Simulation summary

alpha-WCl$_{6}$
functional: r2SCAN+D3(BJ)
average volume per atom: 25.3 Å³ per atom
observed: volume = 25.50 Å³/atom (diffraction)